DFT results

ordered Mg0.5Cd0.5SnP2 (I-4, tetragonal) | r2SCAN+rVV10 | formation energy per atom: -0.3 eV per atom
iron niobium nitride FeNb3N3 (Pmma, orthorhombic) | r²SCAN | formation energy per atom: -0.8 eV per atom
silver cadmium iodide AgCdI3 (Cc, monoclinic) | HSE | formation energy per atom: -0.6 eV per atom
indium niobium oxide InNbO3 (R-3, rhombohedral) | vdW-DF-cx | formation energy per atom: -2.2 eV per atom
Au4GaSn3Sb (R3m) | GGA-PBEsol | formation energy per atom: -0.1 eV per atom
Mo-Al compound MoAl4 (Cm, monoclinic) | r2SCAN+rVV10 | formation energy per atom: -0.2 eV per atom
SnAs2S (Pm, monoclinic) | r2SCAN+rVV10 | formation energy per atom: -0.2 eV per atom
cobalt phosphide CoP2 (P21/c, monoclinic) | r²SCAN | formation energy per atom: -0.5 eV per atom
thallium zirconium tin sulfide Tl2ZrSnS4 (C2/c, monoclinic) | r²SCAN | formation energy per atom: -1.0 eV per atom
LaAlO3 (Imma) | r²SCAN | formation energy per atom: -3.6 eV per atom [expt.: LaAlO3 (R-3c): formation enthalpy = -3.7185 eV/atom (298 K)]
Y-Os compound YOs2 (Fd-3m, cubic) | r²SCAN | formation energy per atom: -0.3 eV per atom [expt.: YOs2 (P63/mmc): formation enthalpy = -74.4 kJ/mol (powder, direct synthesis calorimetry at 1473 K)]
potassium barium fluoride KBa3F6 (R-3m, rhombohedral) | rev-vdW-DF2 | formation energy per atom: -3.6 eV per atom
paralaurionite (Pb(OH)Cl) | rev-vdW-DF2 | formation energy per atom: -1.2 eV per atom [expt.: Pb(OH)Cl (laurionite, Pnma): formation enthalpy = -110.1 kcal/mol]
silver iodide AgI3 (Immm, orthorhombic) | r2SCAN+rVV10 | formation energy per atom: -0.1 eV per atom
Nb6SiTe (Pm-3) | r²SCAN | formation energy per atom: -0.3 eV per atom
Sc(SCN)Cl2 (Pmc21, orthorhombic) | r2SCAN+rVV10 | formation energy per atom: -1.3 eV per atom
YRh2Si (R-3m) | r2SCAN+rVV10 | formation energy per atom: -1.1 eV per atom
calcium magnesium bromide CaMgBr4 (R-3m, rhombohedral) | r2SCAN+rVV10 | formation energy per atom: -2.0 eV per atom
Hg2SO4 (C2/c) | r2SCAN+D4 | formation energy per atom: -1.1 eV per atom [expt.: Hg2SO4 (monoclinic, P2/c): formation enthalpy = -743.1 kJ/mol (298 K)]
GeS (Cmcm, orthorhombic) | r2SCAN+rVV10 | formation energy per atom: -0.2 eV per atom [expt.: GeS (Pnma): formation enthalpy = -69 kJ/mol (298 K)]
Cs-Au-Hg compound Cs3AuHg (R3c, rhombohedral) | r²SCAN | formation energy per atom: -0.2 eV per atom
Rh-Zn compound RhZn (Pm-3m, cubic) | r²SCAN | formation energy per atom: -0.4 eV per atom
lead indium niobium sulfide PbInNbS2 (Amm2, orthorhombic) | GGA-PBEsol | formation energy per atom: -0.8 eV per atom
Sr2PI (R-3m, rhombohedral) | r2SCAN+rVV10 | formation energy per atom: -1.7 eV per atom
CsCu2ICl2 (P21/m) | r2SCAN+rVV10 | formation energy per atom: -1.1 eV per atom
calcium ruthenium silicide CaRu2Si2 (I4/mmm, tetragonal) | r2SCAN+rVV10 | formation energy per atom: -0.8 eV per atom
LiCaCl3 (R3c) | r2SCAN+rVV10 | formation energy per atom: -2.5 eV per atom
NaAlSiTe4 (I-4, tetragonal) | r2SCAN+rVV10 | formation energy per atom: -0.5 eV per atom
Lu2ZrSb2 (P4/nmm) | GGA-PBEsol | formation energy per atom: -0.9 eV per atom
Heusler Rh2CuSn | r²SCAN | formation energy per atom: -0.4 eV per atom
potassium indium tantalum selenide K2InTaSe4 (I-42m, tetragonal) | r2SCAN+rVV10 | formation energy per atom: -1.1 eV per atom
potassium manganese selenide K6MnSe4 (P63mc, hexagonal) | r2SCAN+rVV10 | formation energy per atom: -1.3 eV per atom